With r²SCAN, from the elastic constants, we obtain for Bi6CoO12 (P-1) a longitudinal sound speed of a polycrystal of 3.62 km/s, a shear sound speed of a polycrystal of 1.97 km/s and a Debye temperature from the elastic constants of 263 K. Calculations on CuHfInPd (#216) with PBEsol yield a calculated band gap of 0.0 eV. Calculations on Ag₃LiO₄ (#10) with r2SCAN yield a volume of 12 Å³/atom. With r2SCAN, we obtain for Ca₃YZn₄ (#38) a volume of 25 Å³/atom. With r2SCAN, we obtain for F₅MgSb (#14) a bulk modulus of 48 GPa. Calculations on Mg2MnF6 (P42/mnm) with HSE06 yield a calculated least direct gap of 5.75 eV. Calculations on ordered GdI₀.₅Cl₂.₅ (#6) with HSE06+D3 yield a share of the heat-carrying phonons' scattering that is by four-phonon collisions at 300 K by the Boltzmann equation in HSE06 of 9.5 % and a free path beyond which half of the heat is carried at 300 K by the Boltzmann equation in HSE06 of 15.8 nm. With r2SCAN, we obtain for N₃SnSr₃ (#148) a density of 4.79 g/cm³, an energy above competing phases of 33 meV/atom and a cohesive energy of 3.96 eV/atom. Calculations on Cu₃Ho₄Pt (#6) with r2SCAN yield a bulk modulus of 85 GPa. With isotropic Eliashberg theory in r²SCAN, we obtain for LuPt2B (P6222) a superconducting temperature by isotropic Eliashberg theory of 0.0 K. With HSE06, we obtain for OSeZn₂ (#122) a calculated band gap of 1.8 eV. Calculations on GdNaO₆Ti₂ (#31) with a learned potential, harmonic, on a structure that the potential relaxed and DFT didn't yield a lowest optical phonon at Γ (negative if imaginary) by a learned potential of 99 cm⁻¹, a highest phonon at Γ without the LO shift by a learned potential of 826 cm⁻¹, a lowest phonon among the waves that double the cell (negative if imaginary) by a learned potential of 68 cm⁻¹, a most imaginary phonon (negative, or 0 if there is none) by a learned potential of 0 cm⁻¹, a top of the phonon spectrum by a learned potential of 839 cm⁻¹ and a mean phonon frequency by a learned potential of 350 cm⁻¹. Calculations on NbO₅V (#62) with r2SCAN yield a bulk modulus of 115 GPa. With r2SCAN, we obtain for Mg2AsN3 (Cmc21) a Debye mean of the sound speeds of 4.99 km/s, a highest sound speed in any direction of 8.34 km/s, a lowest sound speed in any direction of 3.99 km/s, an acoustic impedance of a polycrystal of 30.6 MRayl and a least lattice thermal conductivity at 300 K by Cahill's model of 1.37 W/(m K). With strained cells' stresses (r²SCAN), we obtain for Cd₂MgSSe₂ (#36) a longitudinal modulus, as AMSET was given it of 76 GPa. Calculations on GdKNaO₅Ta (#129) with r2SCAN yield a density of 6.05 g/cm³, an energy above competing phases of -12 meV/atom and a cohesive energy of 6.09 eV/atom. With r2SCAN, we obtain for Mg5Ga2 (Ibam) (wavelength: 633, thickness: 10) a yellowness b* of -1, a chroma C* of 1, a share of sunlight that a flat surface absorbs of 29 %, a transmittance of daylight through a film 10 nm thick of 10 %, a width of the hyperbolic range of photon energy of 0.00 eV and a contrast of the reflectance between polarisations at 633 nm of 3 points. With r2SCAN, we obtain for the (110) surface of InMo4O6 (P4/mbm) a work function of 4.5 eV. With r²SCAN, quasi-harmonic to first order, we obtain for CrFeSi₂ (#4) a mean linear thermal expansion at 300 K by r2SCAN of 11.1 10⁻⁶/K, a mean linear thermal expansion from 300 to 1000 K by r2SCAN of 12.35 10⁻⁶/K, a mean Grüneisen parameter at 300 K by r2SCAN of 1.82 and a thermal pressure coefficient at 300 K by r2SCAN of 5.58 MPa/K. With r²SCANh, we obtain for bixbyite yttrium(III) oxide a net magnetic moment of 0.0 μB/atom. With r2SCAN, we obtain for CuPt₃Y₂ (#194) a spin polarisation of the current, negative for the minority spin of 0.00 %, a lowest plasma frequency of any direction of 2.74 eV, a highest plasma frequency of any direction of 4.13 eV, a resistivity times mean free path of 21.7 10⁻¹⁶ Ω m², a resistivity times mean free path, along the best axis of 13.6 10⁻¹⁶ Ω m² and a resistivity times mean free path, along the worst axis of 30.8 10⁻¹⁶ Ω m². With r2SCAN, we obtain for double perovskite BiNdO₆Sr₂ a lattice thermal conductivity in its best direction at 300 K by the Boltzmann equation in r2SCAN of 2.66 W/(m K). Calculations on a (20-21)-oriented surface of BCo₆Si₂ (#189) with r2SCAN yield a surface energy of 2.4 J/m2. With r²SCAN+rVV10, we obtain for Mg2GeSiN4 (Pc) a shear modulus of 101 GPa and a Young's modulus of 255 GPa. With r²SCAN+rVV10, we obtain for Se₄SnTeTl₂ (#140) a net magnetic moment of 0.0 μB/atom. Calculations on O₁₀P₂SrV₂ (#43) with r²SCAN+DMFT at 600 K with no U on the anions, paramagnetic, at long wavelengths yield a long-wave refractive index by DMFT of 1.98. Calculations on Cu₂S₃Si (#36) with HSE06 yield a calculated least direct gap of 2.64 eV. Measurements on Cu2S3Si (Cc) find a band gap of 2.56 eV (powder). With r²SCAN+U, we obtain for CuO₆Tb₃ (#2) a formation energy of -3.1 eV/atom. Calculations on Cu2ZnSiTe2S2 (Fmm2) (temperature: 300, mass of: Te, mass: 32.1) with Boltzmann equation in r²SCAN, with Te's mass set to 32.1 yield a share of the lattice thermal conductivity that is tunnelling between modes at 300 K by the Boltzmann equation in r2SCAN, with one element's mass changed of 2.98 %, a share of the heat-carrying phonons' scattering that is by four-phonon collisions at 300 K by the Boltzmann equation in r2SCAN, with one element's mass changed of 14.5 %, a free path beyond which half of the heat is carried at 300 K by the Boltzmann equation in r2SCAN, with one element's mass changed of 107.6 nm, a lattice thermal conductivity along a at 300 K by the Boltzmann equation in r2SCAN, with one element's mass changed of 4.69 W/(m K), a lattice thermal conductivity along b at 300 K by the Boltzmann equation in r2SCAN, with one element's mass changed of 4.50 W/(m K) and a lattice thermal conductivity along c at 300 K by the Boltzmann equation in r2SCAN, with one element's mass changed of 4.30 W/(m K). With r2SCAN, we obtain for BaCoP₂Ru (#119) a resistivity at 300 K of a square wire 8 nm wide in r2SCAN, with any correction for spin-orbit coupling of 39.2 μΩ cm, a Drude lifetime of the electrons at 300 K in r2SCAN, with any correction for spin-orbit coupling of 18.4 fs, a phonon-limited resistivity at 77 K by Ziman's formula in r2SCAN, with any correction for spin-orbit coupling of 3.05 μΩ cm, a plasma energy in r2SCAN, with any correction for spin-orbit coupling of 3.37 eV, a rise of the phonon-limited resistivity with temperature at 300 K in r2SCAN, with any correction for spin-orbit coupling of 0.385 % per K and a ratio of the highest to the lowest resistivity by direction in r2SCAN, with any correction for spin-orbit coupling of 3.19. Calculations on BLiMgN₂ (#119) with Boltzmann equation in r²SCAN yield a share of the lattice thermal conductivity that is tunnelling between modes at 300 K by the Boltzmann equation in r2SCAN of 1.00 %, a ratio of the best direction's lattice thermal conductivity to the worst's at 300 K by the Boltzmann equation in r2SCAN of 1.31, a lattice thermal conductivity in its worst direction at 300 K by the Boltzmann equation in r2SCAN of 28.22 W/(m K), a mean width of the phonons, as a share of their frequency, at 300 K by the Boltzmann equation in r2SCAN of 1.00 % and a mean lattice thermal conductivity in r2SCAN at 300 K of 33.97 W/(m K). Calculations on a (001)-oriented surface of Ag₂GeHgSTe₃ (#8) with r²SCAN+rVV10 yield a surface energy of 0.4 J/m2.